Simulation summary

Calculations on LaGaTe2 in P21/m, #11 with DD-r2SCANH with spin-orbit coupling yield a difference between the lowest direct and fundamental band gaps (E_dir − E_g) in DD-r2SCANH of 0.04 eV.

With DFT-r2SCAN, we obtain for ZrMoGe(210) surface in Pnma, #62 a surface energy of 1.94 J m-2.

With G0W0 with spin-orbit coupling, we obtain for Ga4GeSb2Te in I-42m a theoretical bandgap energy of 0.62 eV.

With DFT-r2SCAN, we obtain for Ta2NiRh5 in Pbam, #55 (remark: the magnetic order is undecided) a highest magnetic moment on any atom of 0.17 μ_B, a volume magnetization μ_0M of 0.03 T, an absolute spin polarisation at the Fermi level of 11 % and an energy change from FM to the most stable non-FM ordering of 0.0 meV per magnetic atom.

With DFT-r2SCAN, we obtain for SrRh6Si4(30-31) surface in P-6m2, #187 a surface energy of 1.90 J m-2.

With DFT-r2SCAN, we obtain for La4Mg in I4/mmm, #139 a bulk modulus B of 27 GPa.

Calculations on BaAu2SiS4 in I222, #23 with r2SCAN+rVV10 yield a volume per atom of 24.0 Å^3/atom.

Calculations on Sc6CAs2 in P21/c with DFT-r2SCAN yield a bulk modulus B of 82 GPa.

With DFT-HSE06, we obtain for Sc2OSe2 in Pnma, #62 a theoretical smallest valence-to-conduction band separation at the same k-point of 2.11 eV and a theoretical band gap with SOC of 2.04 eV.

Calculations on manganese orthotitanate in Pnma, #62 with Boltzmann equation in r2SCAN+U (remark: without scattering by spins) yield a lattice thermal conductivity anisotropy κ_max/κ_min at 300 K (r2SCAN+U, BTE) of 1.99, a lattice thermal conductivity along the least conductive direction at 300 K (BTE, r2SCAN+U) of 1.38 W/(m K) and a κ_l,avg at T = 300 K from r²SCAN+U of 2.23 W/(m K).

With HSE06, with r2SCAN's spin-orbit correction, we obtain for h-yttrium indium oxide a theoretical photodiode band gap of 3.60 eV.

Calculations on GaAlN2 in P3m1 with r2SCAN's bands fitted to HSE06's (with spin-orbit coupling) yield an energy gap E_g of the band structure used, at the HSE06+SOC level of 4.20 eV.

Calculations on ordered Sc0.5In0.5N in Pna21, #33 with an independent-particle absorption spectrum (r2SCAN, shifted to HSE06's gap) yield a theoretical absorption onset relative to the band gap of 0.46 eV, a birefringence Δn at 589 nm of 0.049 and a n at 589 nm of 2.49.

With DFT-r2SCAN, we obtain for HgGeN2 in Pna21, #33 an elastic shear modulus of 69 GPa and an elastic modulus (E) of 180 GPa.

Calculations on As2TeSe2 in C2/m with rev-vdW-DF2 yield a volume per atom of 25.7 Å^3/atom.

With r2SCAN+rVV10, for the best-conducting or the mean polarisation, we obtain for GaTa4Te4Se4 in F-43m (wavelength: 633, thickness: 10) a lowest plasmon energy (best-conducting or mean polarization) of 0.38 eV.

Calculations on SrSi2 in P4332 with DFT-r2SCAN yield a volume per atom of 23.4 Å^3/atom. Experiment gives it a volume of 23.04 Å³/atom (diffraction).

Calculations on InGeTe3 in P-31m, #162 with AMSET without the carriers' screening of phonons (r2SCAN's bands fitted to HSE06's, with spin-orbit coupling) yield a thermoelectric power from AMSET for 10¹⁹ electrons/cm³ at 900 K of -431 μV/K, an inverse electron lifetime due to polar phonons in the impurity-free crystal at 900 K of 128.0 per ps and a relative contribution of polar optical phonons to electron scattering in the pure crystal at 900 K of 90 %.

With r2SCAN+rVV10, we obtain for Mg3Nb2O8 in C2/m, #12 a volume per atom of 12.2 Å^3/atom.

Calculations on Y3Ni6Zn2 in Im-3m, #229 with DFT-r2SCAN yield an E_p,mid/E_p,max of the three principal plasma energies of 1, a flat-surface absorptance averaged over the solar spectrum of 39 %, a luminous transmittance in daylight (200 nm film) of 0.00 %, a −ε′/ε″ (555 nm) of 0.52, a reflectivity at 555 nm of 64 % and a difference in reflectivity between polarization directions at a wavelength of 555 nm of 0 points.

Calculations on Na2Sn in Cmcm with DFT-r2SCAN yield a density ρ of 3.43 g/cc, a decomposition energy (negative if stable) of 31 meV atom⁻¹, an E_coh of 2.02 eV/atom and a DOS(E_F) of 0.31 per eV per atom. Experimentally, Na2Sn (phase not stated) has a density of 3.111 g/cm³ (298 K).

With DFT-r2SCAN, we obtain for double perovskite tricalcium tungstate(111) surface a surface energy of 1.20 J m-2.

Calculations on Sr3CuZn2 in Pnma with DFT-r2SCAN yield an elastic shear modulus of 11 GPa and an elastic modulus (E) of 28 GPa.

With DFT-HSE06, we obtain for beta-strontium cyanamide in R-3m, #166 a theoretical smallest valence-to-conduction band separation at the same k-point of 5.34 eV, a density ρ of 3.07 g/cc and a decomposition energy (negative if stable) of -407 meV atom⁻¹.